First-principles data

## MoCrAl [#107]
DFT-PBEsol results
calculated Eg: 0.0 eV

## Rb2TaNbO6 [Pmm2], at 10 GPa
DFT-r2SCAN results
volume: 13 A^3/atom

## CaZn3O4 [#8]
MACE-MPA-0 (machine-learned potential) results
formation enthalpy: -1.9 eV/atom

## ordered In1.5Al0.5O3 [#146], strained +3.6% in shear between [1-100] and [0001]
PBE0@PBE results
calculated Eg: 3.7 eV

## SrHF [#216], (001) biaxial strain, ε∥ = +1.5%, ε⊥ = 0
AM05 results
ΔE vs. the undeformed cell: 2.559 meV/atom
average in-plane stress (tensile positive): 1.725 GPa

## ordered PtSi0.75Ge0.25 [#6], (001) in-plane biaxial strain of -3%
DFT-r2SCAN results
first-shell Pt bond distance (max.): 3.034 Å
lattice strain perpendicular to the (001) planes: 3.068 %

## layered hexagonal AlN
DFT (LDA) results
calculated Eg: 3.3 eV
experiment: AlN (P63mc): band gap = 6.02 eV

## ZnSiN2 [#160]
RPBE+U results
electron band mass: 0.25 m0

## Cd3SSe2 [#164]
DFT-PBEsol results
volume: 21 A^3/atom

## Hf2N2O [#139]
DFT-r2SCAN results
remark: doubtful
electron band mass: 0.34 m0

## bct Sn [#139], (110) in-plane biaxial strain of -1.2%
GFN1-xTB (tight binding) results
remark: doubtful: it relaxed to a cell whose proportions differ from the given one's by over 8%
ΔE vs. the undeformed cell: 4.789 meV/atom
average in-plane stress (tensile positive): -2.514 GPa

## ordered Cd0.4Zn0.6S [#160], (0001) in-plane biaxial strain of +3.6%
DFT-PBE results
volume: 24 A^3/atom

## In3ClBr2 [#187]
DFT (LDA) results
wavenumber of the lowest-lying optical phonon at the Brillouin zone centre (negative if imaginary): 32.07 1/cm

## CoAgCu2 [Cmmm]
DFT-PBE results
formation enthalpy: 0.3 eV/atom

## HfZrTiSe6 [#156]
MACE-MPA-0 (machine-learned potential) results
volume: 21 A^3/atom

## BaSc2B2O7 [#155]
DFT-r2SCAN results
formation enthalpy: -3.2 eV/atom

## InLiS [#123]
MACE-MPA-0 (machine-learned potential) results
Voigt–Reuss–Hill shear modulus: 9.31 GPa
Young's modulus E in the Hill approximation: 24.97 GPa
elastic stiffness constant C11: 43.52 GPa
elastic stiffness constant C12: 18.83 GPa
elastic stiffness constant C13: 3.54 GPa
elastic stiffness constant C33: 104.3 GPa

## lonsdaleite Ge
PET-OMat-S (machine-learned potential) results
volume: 24 A^3/atom
experiment: Ge (Fd-3m): volume = 22.63 Å³/atom (298 K, diffraction)

## AgAlTi2O6 [#123]
MACE-MPA-0 (machine-learned potential) results
volume: 11 A^3/atom

## TaNiAl2 [#139]
DFT-PBE results
density of states within about 0.2 eV of the Fermi energy: 0.834 states/eV per atom
Fermi-surface average of vF: 2.648 10⁵ m/s

## high quartz (SiO2)
DFT-PBE results
polycrystalline shear wave velocity: 3.534 km/s
θD from elastic constants: 493.8 K
experiment: transverse speed of sound = 4.015 km/s (β-quartz, single crystal, 1000 K, Hill average from single-crystal constants, resonance); SiO2 (amorphous): Debye temperature = 498.5 K (298 K, from elastic constants, ultrasonic pulse)

## KTaO3 [#62]
DFT-PBEsol results
calculated Eg: 1.7 eV
experiment: KTaO3 (Pm-3m): band gap = 3.6 eV (powder, diffuse reflectance absorption spectroscopy)

## ordered Ga0.25Al0.75N [#156], (0001) in-plane biaxial strain of -0.5%
DFT-PBEsol results
calculated Eg: 3.3 eV
experiment: Ga0.25Al0.75N (alloy, wurtzite, P63mc): band gap = 5.25 eV (film, 300 K, deep-UV photoluminescence)

## In3Pb [#65], keeping the In3Ga lattice
WC results
density of states within about 0.2 eV of the Fermi energy: 0.418 states/eV per atom
Fermi-surface average of vF: 11.48 10⁵ m/s

## vacancy-ordered double perovskite Rb2SnBr6, (001) biaxial strain, ε∥ = -2.25%, ε⊥ = 0
DFT-r2SCAN results
average nearest-neighbor distance: 2.858 Å
minimum distance from Rb to its nearest neighbors: 3.717 Å
first-shell Rb bond distance (max.): 3.759 Å

## BaCdAsF [P4/nmm]
GW (G0W0@PBE) results
calculated Eg: 1.6 eV

## ordered Ba0.5Sr0.5TiO3 [#123], ε_[110] = -1.6%, uniaxial
DFT-PBEsol results
electron band mass: 0.55 m0

## H2HfTeO6 [#148]
HSE06@PBE results
calculated Eg: 4.3 eV

## Fe [#139], ε_[100] = -1.6%, uniaxial
DFT-r2SCAN results
density of states within about 0.4 eV of the Fermi energy: 1.055 states/eV per atom
largest local spin magnetic moment μ_spin: 2.444 μ_B
ΔE vs. the undeformed cell: 3.963 meV/atom
uniaxial tensile stress (negative in compression): -6.793 GPa
experiment: unstrained Fe (γ (fcc)): ordered moment = 0.7 μB (for Fe, precipitates in fcc copper, 1.5-4.6 K, neutron diffraction)

## ReSTe [#164]
PBE+D3(BJ) results
density of states within about 0.2 eV of the Fermi energy: 0.672 states/eV per atom
Voigt–Reuss–Hill shear modulus: 16.38 GPa
Young's modulus E in the Hill approximation: 44.74 GPa
elastic stiffness constant C11: 143.2 GPa
elastic stiffness constant C12: 16.29 GPa
elastic stiffness constant C13: 30.36 GPa

## ordered CdTe0.5Se0.5 [#8], ε_[010] = -1.5%, uniaxial
DFT-r2SCAN results
volume: 32 A^3/atom

## BaSrCuO3 [#12], 44% unlike-species pairs, C2/m ordering
DFT-PBE results
energy measured from that of the C2/m ordering with an unlike-pair fraction of 56%: -1.396 meV/atom